According to PET-OMat-S (machine-learned potential), PdNi₃GeSi₃ (Pm, monoclinic) (under uniaxial strain of +2% in the [010] direction) has a volume of 13 Å³ per atom. Experiment gives Rb3Sb (cubic) at ambient pressure a density of 3.64 g/cm³ (X-ray density). According to LDA, Rb₃Sb (Fm3̄m, cubic) (at a pressure of 2 GPa) has a lattice constant a of 8.231 Å, a density of 4.504 g/cm³, a mean distance to the nearest neighbour of 3.564 Å and a mean distance from the Rb site to its 8 nearest neighbours of 3.564 Å. According to GW (G0W0 from PBE), ordered AlSe₀.₇₅S₀.₂₅ (P3m1, trigonal) has a calculated band gap of 2.0 eV. According to PBE+U, La4Fe3O10 (I4/mmm) has a volume of 13 Å³ per atom. At the LDA level, Mo₂ReS₅Se (P3m1, trigonal) (remark: doubtful: it includes the strain energy of another functional's geometry) shows a formation energy of -0.9 eV per atom. According to PET-OMAD-S (machine-learned potential), Ca2LaCP (P4mm) (+0.75% biaxial strain in the (001) plane) has an energy relative to the unstrained cell of 0.729 meV/atom and a mean in-plane stress, positive in tension of 0.534 GPa. At the GGA-PBEsol level, Ag₅InSnSb (Pmm2, orthorhombic) ((001)-plane biaxial strain: +3%, cell clamped out of plane) (remark: doubtful) shows a longest distance from Sn to its first shell of neighbours of 3.220 Å. At the GGA-PBEsol level, SnS₂ (Fd3̄m, cubic) (uniaxial ε_[111] = +1.6%, ε_⊥ = 0) shows a hole mass (harmonic mean over directions) of 0.832 m_e, an energy relative to the unstrained cell of 1.474 meV/atom and a uniaxial stress, positive in tension of 1.353 GPa. At the r²SCAN+rVV10+SOC level, SnZnTe₂ (P6̄m2, hexagonal) (remark: doubtful) shows an electron effective mass of 0.45 electron masses. According to PET-OMat-S (machine-learned potential), WMoCu5Ir (Amm2) has a lowest optical phonon at the zone centre (negative if imaginary) of 43.88 cm⁻¹. According to GGA-PBEsol, TaVO₅ (P2₁/m, monoclinic) has a lattice constant a of 3.897 Å, a lattice constant b of 3.718 Å, a lattice constant c of 12.39 Å, a density of 5.768 g/cm³, a mean distance to the nearest neighbour of 1.804 Å and a β of the conventional cell of 90.06 °. At the GGA-PBEsol level, TiTaGeSi3 (C2) (at 4.5 GPa) shows a density of states within about 0.2 eV of the Fermi level of 0.250 states/eV per atom. According to GGA-PBE, ZrZn2 (Fd-3m) (on the lattice of ZrFe2) has a mean distance to the nearest neighbour of 2.627 Å and a mean distance from the Zn site to its 6 nearest neighbours of 2.484 Å. According to SCAN, a 2D form of CdSnI₄ (cell parameters taken from PbSnI₄) has a calculated band gap of 2.3 eV. According to PET-OMAD-S+D3(BJ) (machine-learned potential), Bi₂Te₂ClI (P3m1, trigonal) has a shear modulus (Hill average) of 13.11 GPa, a Young's modulus (Hill average) of 34.21 GPa, an elastic constant C11 of 46.23 GPa, an elastic constant C12 of 21.87 GPa, an elastic constant C13 of 21.95 GPa and an elastic constant C33 of 39.16 GPa. At the GGA-PBE level, simple cubic Sb (remark: doubtful) shows a density of states within about 0.2 eV of the Fermi level of 0.508 states/eV per atom. At the r²SCAN level, ordered NiGe₀.₂₅Si₀.₇₅ (Pm, monoclinic) (cell parameters taken from Pt₄GeSi₃) shows a density of states within about 0.2 eV of the Fermi level of 0.336 states/eV per atom. According to SevenNet-0 (machine-learned potential), MgSnGe₂N₄ (Cm, monoclinic) (remark: without LO-TO splitting) has a highest zone-center phonon of 682 cm⁻¹. Experiment gives GeO2 (P42/mnm) a formation enthalpy of -580.1 kJ/mol (298.15 K). According to LAK, rutile GeO₂ (P4₂/mnm, tetragonal) has a formation energy of -1.9 eV per atom. When Ni0.75Au0.25 (alloy, Fm-3m) is measured, the saturation moment per atom is 0.32 μB (quenched solid solution, from saturation magnetisation extrapolated to 0 K). According to WC, L12-ordered AuNi₃ has a magnetic moment of 0.4 μB per atom. At the HSE06@PBE level, a 2D form of SiPH₆F (remark: doubtful) shows an ionization energy of 8.4 eV. At the PBE+D3(BJ) level, GeSi₂N₄ (P2₁/m, monoclinic) (applied [010]–[100] shear of +4.5%) shows a hole mass (harmonic mean over directions) of 1.095 m_e. Experimentally, KNiF3 (Pm-3m) has an ordered moment of 2.2 μB (perovskite, for Ni). At the GGA-PBE level, perovskite KNiF₃ shows a largest spin moment on one atom of 1.601 μB. At the r²SCAN level, InBN₂ (P3m1, trigonal) shows a hole mass (harmonic mean over directions) of 0.428 m_e. In the lab, unstrained CdS (P63mc) shows a volume of 25.12 Å³/atom (diffraction). At the GGA-PBE level, hexagonal CdS (under biaxial strain of +2% in the (0001) plane) shows a volume of 27 Å³ per atom. At the PBE0@PBE level, a 2D form of AlCl₃ (both in-plane lattice constants changed by +1%) shows a calculated smallest direct gap of 7.896 eV. According to GGA-PBEsol, layered hexagonal AlN (P6₃/mmc, hexagonal) has an energy relative to the wurtzite structure of 96.14 meV/atom. At the MACE-MPA-0 (machine-learned potential) level, NiCrO₄ (Cmcm, orthorhombic) (under biaxial strain of +1.6% in the (001) plane) shows an energy relative to the unstrained cell of 3.086 meV/atom and a mean in-plane stress, positive in tension of 2.511 GPa. According to MACE-MPA-0 (machine-learned potential), La2ScRuO6 (Fm-3m) (remark: without LO-TO splitting) has a highest zone-center phonon of 768 cm⁻¹. According to GGA-PBEsol, AlSc2Ga3N6 (P3m1) has a volume of 10 Å³ per atom. According to mBJ, ScBi₂AlO₆ (R3̄, rhombohedral) has a calculated smallest direct gap of 3.562 eV. According to PET-MAD-S 1.6 (machine-learned potential), AuGa2 (Fm-3m) has a lowest optical phonon at the zone centre (negative if imaginary) of 134.4 cm⁻¹.